{"formula": "wurtzite GaN", "sg": "P63mc", "case": "(10-10) surface, 11.2 Å film", "xc": "DFT-PBEsol", "E_vac − E_CBM [eV]": 4.2, "experiment": "electron affinity = 4.06 eV ((10-10) face, scanning tunnelling spectroscopy in vacuum)"}
{"formula": "SiGe2N4", "sg": "I-42d", "case": "Ga substituting for Ge, 1 in 8", "xc": "DFT (LDA)", "remark": "doubtful: it includes the strain energy of another functional's geometry", "energy of substitution [eV]": 0.8}
{"formula": "Pd2GeSi", "sg": "P21", "case": "(100) surface, 4.9 Å film", "xc": "PW91", "work function Φ [eV]": 4.5}
{"formula": "monoclinic CoC2N2S2", "sg": "#12", "xc": "DFT (LDA)", "largest local magnetic moment (spin contribution) [μ_B]": 0.788, "experiment": "ordered moment = 3.02 μB (for Co, 1.5 K, neutron powder diffraction)"}